Computed values

Calculations on VCo$_{2}$Zn (space group P4/mmm, No. 123) with HSE06 hybrid DFT yield a volume of 11.4 Å³/atom.
With DFT (PBEsol), we obtain for Y$_{4}$SbS$_{3}$ (space group Cmmm, No. 65) a volume of 22.4 Å³/atom.
With HSE06 hybrid DFT, we obtain for InPbSb (space group P6$_{3}$mc, No. 186) a volume of 32.1 Å³/atom.
Calculations on CoPt3Al4 (space group R3) (at 1.5 GPa) with PET-OMat-S (machine-learned potential) yield a volume of 14.1 Å³/atom.
Calculations on WPd2 (space group Immm) with DFT (PBEsol) yield a volume of 14.6 Å³/atom.
With r2SCAN+rVV10, we obtain for Rb2TiCl4Br2 (space group I4/mmm) (+2.4% biaxial strain in the (001) plane) a volume of 28.7 Å³/atom.
With DFT (PBEsol), we obtain for Hf$_{2}$CoN (space group Cmcm, No. 63) (-2.4% [010] uniaxial strain) a volume of 13.4 Å³/atom.
Calculations on GaAlN$_{2}$ (space group R3m, No. 160) ((0001) biaxial strain, ε = +1.2%) with r2SCAN meta-GGA yield a volume of 11.1 Å³/atom.
With r2SCAN+SOC, we obtain for Zr$_{2}$AuC (space group R$\bar{3}$m, No. 166) a volume of 17.0 Å³/atom.
Calculations on HgTe (space group F-43m) with DFT (PBEsol) yield a volume of 34.5 Å³/atom. In the lab, it shows a volume of 33.50 Å³/atom (diffraction).
With r2SCAN+D3(BJ), we obtain for Ga$_{4}$NAs$_{3}$ (space group Pmm2, No. 25) a volume of 19.1 Å³/atom.
Calculations on SrAgSi (space group I-4m2) with TM yield a volume of 24.4 Å³/atom.